Simulation summary

formula, space group, system, method, remark, result, expt.
Zn3Si, "Pmmm, #47", on the lattice of Cu3Si, DFT (PBEsol), -, density of states within about 0.2 eV of the Fermi energy 0.264 states/eV per atom; mean Fermi velocity ⟨vF⟩ 13.63 10⁵ m/s; orientationally averaged unscreened plasma frequency 11.99 eV; directionally averaged resistivity–mean free path product 5.544 10⁻¹⁶ Ω m², -
Pd3AuSn2, "P-3m1, #164", -, DFT (PBEsol), -, ΔEf -0.45 eV/atom, -
Ag2La2ON3, "Pm, #6", -, hybrid DFT (HSE06), -, bulk modulus B 88 GPa, -
CaLaAsSe, "R3m, #160", -, DFT (PBEsol), doubtful, total (electronic + ionic) dielectric constant 21.2, -
ordered Mg0.75Zn0.25O, "Cmmm, #65", -2% biaxial strain in the (001) plane, PET-MAD-S 1.6 (machine-learned potential), -, cell volume per atom 9.1 Å³/atom, -
BaGeP2, "I-42d, #122", -, DFT (PBEsol), -, Debye temperature from elastic wave velocities 260.9 K, -
VPdGe, "P-62m, #189", -, hybrid DFT (HSE06), not the ground state, density of states within about 0.2 eV of the Fermi energy 0.457 states/eV per atom; spin polarisation of the electronic states near the Fermi level 35.66 %; largest single-site spin moment (m_max) 2.289 Bohr magnetons, -
MoPtO4, "I4_1md, #109", -, DFT (PBEsol), -, "C33 508.4 GPa; C44 66.06 GPa; Poisson's ratio (Voigt–Reuss–Hill average) 0.376; speed of sound (longitudinal, polycrystalline) 5.885 km s⁻¹; vt (polycrystal) 2.621 km s⁻¹; Debye temperature from elastic wave velocities 394.5 K", -
YPd2Al, "P6_3/mmc, #194", at 12 GPa, DFT (LDA), -, cell volume per atom 16.4 Å³/atom, -
AgGaGeSe4, "I-4, #82", -1.2% uniaxial strain along [100], GW (G₀W₀@HSE06), -, calculated energy gap 2.52 eV, "unstrained Ag0.5Ga0.5Ge0.5Se2 (alloy, I-42d): band gap = 1.86 eV"
Y2In2BN5, R-3m, -, DFT (r2SCAN), -, lowest optical phonon frequency at Γ (imaginary shown as negative) -522.2 1/cm, -
chalcopyrite CdSnAs2, -, -1.5% biaxial strain in the (100) plane, DFT (PBEsol), -, E_strained − E_unstrained 2.717 meV/atom; average in-plane stress (σxx + σyy)/2 (tensile > 0) -1.051 GPa, -
AlGaO2Cl2, "Pmm2, #25", on the lattice of AlInO2Cl2, HSE06+D3, -, calculated energy gap 5.44 eV, -
SrCdCu2As2, "P-3m1, #164", -, PBEsol+SOC, -, calculated energy gap 0.00 eV, -
AuAlS2, I-42d, -, N12, doubtful, one-third of the trace of the high-frequency dielectric tensor 6.878; directionally averaged long-wavelength refractive index 2.623, -
MgMoN2, P63/mmc, -1.5% biaxial strain in the (10-10) plane, PBEsol on HSE06 bands+SOC, -, directionally averaged electron mobility at 300 K 184.7 cm²/(V s); directionally averaged electron mobility in the plane of the applied strain at T = 300 K 144.4 cm²/(V s); out-of-plane electron mobility at 300 K under in-plane strain 265.3 cm²/(V s); Tr(μh)/3 at T = 300 K 678.5 cm²/(V s); average hole mobility in the strained plane at 300 K 562.7 cm²/(V s); 300 K hole mobility in the direction normal to the strained plane 910.3 cm²/(V s), -